Simulation summary

crystal	space group	system	measured	functional	result
monoclinic In2AlP2As	Cm	in the In2GaP2As lattice	-	GW (G₀W₀@r²SCAN)	calculated band gap 1.78 eV
monoclinic Ca2Cr2N3	C2/m	-	-	PBEsol	mean distance from the Cr site to its 4 nearest neighbours 1.898 Å
SnGe2SiS8	P-4	on the lattice of SnGe2SiSe8	-	HSE06	calculated band gap 3.40 eV
monoclinic C10H6B2F4N4	C2/m	-	-	rMS-RPBEl	calculated smallest direct gap 4.016 eV
orthorhombic HfSi2O6	C222	at 20 GPa	-	LDA	calculated smallest direct gap 2.509 eV
trigonal Au5In4Bi	P3m1	-	-	BEEF-vdW	formation energy -0.07 eV/atom
trigonal Nb2MoS2Se4	P3m1	[11-20] axis strained by +2.4%, remaining dimensions unchanged	-	rev-vdW-DF2	calculated band gap 0.00 eV
tetragonal Pt9AlSn2	P4/mmm	-	-	MACE-MPA-0 (machine-learned potential)	lowest optical phonon at the zone centre (negative if imaginary) 47.62 cm⁻¹
triclinic C6H10N22O4	P-1	at 3 GPa	C6H10N22O4 (P-1) at ambient pressure: volume = 10.11 Å³/atom (173 K, diffraction)	r²SCAN+D3(BJ)	volume 8.6 Å³/atom
hexagonal Nb6FeBi2	P-62m	(11-20) plane strained biaxially by -4.5%	-	LDA	density of states within about 0.2 eV of the Fermi level 0.850 states/eV per atom
cubic MnNi3S4	P-43m	-	-	SOGGA	formation energy -0.57 eV/atom
RaMgAsH	P3m1	-	-	r²SCAN	volume 24.0 Å³/atom